Formula & Space group & Case & experiment & Method & Remark & Result \\
\hline
Ti$_2$CS MAX phase & - & - & volume 12.49 Å³/atom (diffraction) & revPBE & - & cell volume per atom 13 Å³/atom \\
DyCuGe & P6$_3$mc & - & - & r2SCAN & - & compressional wave velocity v$_p$ 4.45 km s⁻¹ \\
cubic VO & - & - & Debye temperature 614 K & r2SCAN & - & compressional wave velocity v$_p$ 7.47 km s⁻¹; speed of sound (shear) 4.16 km s⁻¹; characteristic Debye temperature Θ 616 K \\
CsCuZrS3 & Cmcm & - & - & rVV10 & - & cell volume per atom 24 Å³/atom \\
RbCoF$_3$ & Pm$\bar{3}$m & - & highest zone-centre phonon 372.6 cm⁻¹ (infrared reflectivity fit) & r2SCAN+rVV10 & without LO-TO splitting & highest optical phonon frequency at Γ 403 cm⁻¹ \\
Cs$_2$CuCl$_4$ & Pnma & - & - & r2SCAN & - & polycrystalline shear modulus G 4.72 GPa; isotropic modulus of elasticity E 12.7 GPa; isotropic Poisson's ratio 0.346; c$_{11}$ 23.3 GPa; c$_{12}$ 6.9 GPa; c$_{13}$ 10.9 GPa \\
Sr$_2$CuO$_2$Cl$_2$ & I4/mmm & - & a = 3.972, c = 15.613 Å (K2NiF4-type body-centred tetragonal, 300 K, neutron diffraction) & PBE+D3 & - & a 3.958 angstrom; cell length c 15.610 angstrom \\
szomolnokite (FeSO4·H2O) & C2/c & - & bulk modulus 45 GPa (high-pressure diffraction) & r2SCANh & - & bulk modulus K 52 GPa \\
NdFeO$_3$ perovskite & - & - & ordered moment 4.57 μB (orthorhombic perovskite, powder, for Fe, neutron diffraction) & vdW-DF3-opt2 & 4f moments left out & site-resolved spin magnetic moment of Fe 3.51 μB \\
GdRu$_2$ & P6$_3$/mmc & - & a = 5.276, c = 8.904 Å (MgZn2 type (C14)) & PBE+D3 & - & a 5.229 angstrom; cell length c 8.867 angstrom \\
β-KBH$_4$ & - & - & KBH4 (Fm-3m): formation enthalpy -227.4 kJ/mol (298 K) & r2SCAN+D3 & - & heat of formation -0.5 eV per atom \\
Ba2SmInTe5 & Cmc21 & on the r2SCAN+rVV10 structure & - & G₀W₀@HSE06 & 4f levels left out & calculated band gap 1.8 eV \\
monoclinic double perovskite Sr$_2$InNbO$_6$ & - & - & - & r2SCANh & - & calculated band gap 5.2 eV \\
Cs$_3$Nb$_2$AsSe$_{11}$ & Cc & - & - & vdW-DF-cx & - & calculated band gap 1.1 eV \\
trippkeite CuAs$_2$O$_4$ & - & - & - & revTPSS & - & heat of formation -1.0 eV per atom \\
filled skutterudite LaRu$_4$Sb$_{12}$ & - & - & - & HSE06, corrected for spin-orbit coupling & - & heat of formation -0.5 eV per atom \\
Na2MoO4 & Fd-3m & - & a = 9.108 Å (298 K) & r2SCAN+D4 & - & a 9.036 angstrom \\
orthorhombic OsB2 & Pmmn & - & volume 9.18 Å³/atom (diffraction) & HSE06+D3 & - & cell volume per atom 9 Å³/atom \\
VCo3 & P63/mmc & - & a = 5.032, c = 12.27 Å (diffraction) & optB86b-vdW & - & a 4.937 angstrom; cell length c 12.031 angstrom \\
zircon-type GdVO$_4$ & - & - & - & vdW-DF-cx & in its own antiferromagnetic order & net spin moment 0.0 μB per atom \\
rock-salt YN & - & - & formation enthalpy -299.2 kJ/mol (cubic, 298 K) & BEEF-vdW & - & heat of formation -1.7 eV per atom \\
Cs$_2$In$_2$(Te$_4$O$_{10}$)(TeO$_3$)$_2$ & P$\bar{1}$ & on the r2SCAN structure & - & HSE06 with spin-orbit coupling & - & calculated band gap 4.3 eV \\
CaO & - & on the r2SCAN structure & smallest direct gap 6.88 eV (NaCl type, single crystal, 2 K, direct gap at X point) & HISS & - & calculated lowest direct bandgap 6.64 eV \\
pyrite FeS$_2$ & - & on the r2SCAN structure & - & HISS & - & calculated band gap 3.0 eV \\